Computed values

Within r2SCAN+rVV10, neutral Cr on the vanadium site (Cr_V) in hexagonal chromium vanadium sulfide CrVS4 (No. 187) (24-atom supercell) is found to have a density of electronic states g(E) within roughly 0.4 eV on either side of the Fermi level of 0.250 states/eV per atom, a spin polarization ratio near the Fermi energy of -48.40 % and a highest spin moment of any atom of 1.641 Bohr magnetons.
Within PBEsol, the (100) surface plane of tetragonal In3P2Sb (No. 119) (8.6 Å thick) is found to have an electron affinity χ of 4.03 eV.
Within rev-vdW-DF2, LuTlPI (R3m) is found to have a cell volume per atom of 30.5 Å³/atom.
The (11-20) surface plane of trigonal Al3As2Sb (No. 156) (8.3 Å thick) was studied in PBE, where its electron affinity χ equals 4.16 eV.
In experiments on BaFeF4 (Cmc21), a = 4.24, b = 14.873, c = 5.834 Å (diffraction, on the paper's own axes). orthorhombic barium iron fluoride BaFeF4 (No. 36) was studied in PBE, where its unit-cell parameter a equals 4.337 Å, its b lattice parameter equals 15.13 Å and its cell length c equals 5.824 Å.
A 2D slab of rhombohedral SnSb2Te4 (No. 166) (2L) was studied in r2SCAN+rVV10, where its calculated band-gap energy equals 0.56 eV.
A 2D slab of monoclinic Sn2SSe3 (No. 8) (1L nanosheet) was studied in LDA (remark: doubtful), where its electron affinity χ equals 5.50 eV.
Within PBE, the (001) surface of Hf2ZrC3 (Immm) (5.0 Å film) is found to have a mean distance to the closest neighbouring atom of 2.281 Å, a slab thickness between the outermost nuclei of 3.235 Å and a minimum nearest-neighbour distance of 2.251 Å.
Ga incorporated on the Ti sublattice (Ga_Ti) in tetragonal strontium hafnium titanium oxide Sr2HfTiO6 (No. 87) (substitution level 1/4) was studied in BLYP (remark: doubtful: the moment doesn't fit the electron count, so bands are partly filled on this k-mesh), where its net spin magnetization integrated over the cell equals 0.529 Bohr magnetons and its highest spin moment of any atom equals 0.044 Bohr magnetons.
P incorporated on the N sublattice (P_N) (site 2 of 6) in monoclinic gallium scandium aluminum nitride Ga4ScAlN6 (No. 8) (substitution level 1/18) was studied in r2SCAN, where its unit-cell parameter a equals 12.03 Å, its b lattice parameter equals 3.242 Å, its cell length c equals 7.702 Å, its average nearest-neighbor distance at the 4-coordinate dopant site equals 2.294 Å and its relative change in volume per atom equals 3.521 %.
A 2D slab of tantalum niobium tungsten sulfide TaNbW2S8 was studied in r2SCAN, where its density of electronic states g(E) within roughly 0.4 eV on either side of the Fermi level equals 0.388 states/eV per atom.
Within PBEsol, Ta incorporated on the Nb sublattice (Ta_Nb) in orthorhombic intermetallic NbMo2 (No. 69) (12.5% Ta-doped) is found to have a density of electronic states g(E) within roughly 0.4 eV on either side of the Fermi level of 0.579 states/eV per atom.